At the MACE-MPA-0+D3(BJ) (machine-learned potential) level, YSi₂NbO₈ (space group I4̄m2) shows a shear modulus (Hill average) of 78.87 GPa, a Young's modulus (Hill average) of 208.6 GPa, an elastic constant C11 of 349.0 GPa, an elastic constant C12 of 66.73 GPa, an elastic constant C13 of 129.0 GPa and an elastic constant C33 of 442.0 GPa. According to PET-OMat-S+D3(BJ) (machine-learned potential), In₄GaP₃Sb₂ (space group Cm) has a shear modulus (Hill average) of 26.29 GPa and a Young's modulus (Hill average) of 67.77 GPa. According to PET-OMAD-S (machine-learned potential), CaHf2W2S6 (space group P4/mmm) has a shear modulus (Hill average) of 37.77 GPa, a Young's modulus (Hill average) of 100.5 GPa, an elastic constant C11 of 270.4 GPa, an elastic constant C12 of 38.98 GPa, an elastic constant C13 of 53.73 GPa and an elastic constant C33 of 115.0 GPa. At the PET-OMAD-S (machine-learned potential) level, Ba₅Cl₂Br₈ (space group P4/n) shows a shear modulus (Hill average) of 10.35 GPa, a Young's modulus (Hill average) of 27.13 GPa, an elastic constant C11 of 45.27 GPa, an elastic constant C12 of 22.52 GPa, an elastic constant C13 of 18.05 GPa and an elastic constant C33 of 23.40 GPa. According to GFN1-xTB (tight binding), Ge has a shear modulus (Hill average) of 33.76 GPa, a Young's modulus (Hill average) of 87.15 GPa, an elastic constant C11 of 104.9 GPa, an elastic constant C12 of 51.71 GPa, an elastic constant C44 of 39.59 GPa and a Poisson's ratio (Hill average) of 0.291. As measured, it has a shear modulus of 54.5 GPa (isotropic aggregate from single-crystal elastic data), a Young's modulus of 128 GPa, a C11 of 128.35 GPa (single crystal, 298 K), a C12 of 48.3 GPa (single crystal, 300 K), a C44 of 68 GPa (single crystal, 298 K, adiabatic) and a Poisson's ratio of 0.278 (diamond cubic, 125 to 375 K). According to SevenNet-0 (machine-learned potential), MnCoPtNi (space group Pmmm) has a shear modulus (Hill average) of 54.02 GPa and a Young's modulus (Hill average) of 138.1 GPa. At the SevenNet-l3i5 (machine-learned potential) level, Li₂TaNbO₆ (space group P4/m) shows a shear modulus (Hill average) of 92.19 GPa, a Young's modulus (Hill average) of 227.7 GPa, an elastic constant C11 of 223.3 GPa, an elastic constant C12 of 105.4 GPa, an elastic constant C13 of 47.79 GPa and an elastic constant C33 of 474.4 GPa. According to vdW-DF2, Si (space group Ia3̄) (remark: doubtful) has a shear modulus (Hill average) of 66.30 GPa, a Young's modulus (Hill average) of 149.8 GPa, a Poisson's ratio (Hill average) of 0.130, a Vickers hardness (empirical estimate) of 10.01 GPa, a longitudinal speed of sound in a polycrystal of 8.215 km/s and a transverse speed of sound in a polycrystal of 5.359 km/s. In the lab, Si (Fd-3m) shows a shear modulus of 66.6 GPa (isotropic aggregate from single-crystal elastic constants), a Poisson's ratio of 0.22 (298 K), a microindentation hardness of 1150 kgf/mm², a longitudinal speed of sound of 8.929 km/s (298 K, quasi-isotropic) and a transverse speed of sound of 5.35 km/s (298 K, isotropic average from elastic moduli). In the lab, Si (phase not stated) shows a Young's modulus of 160 GPa (membrane material).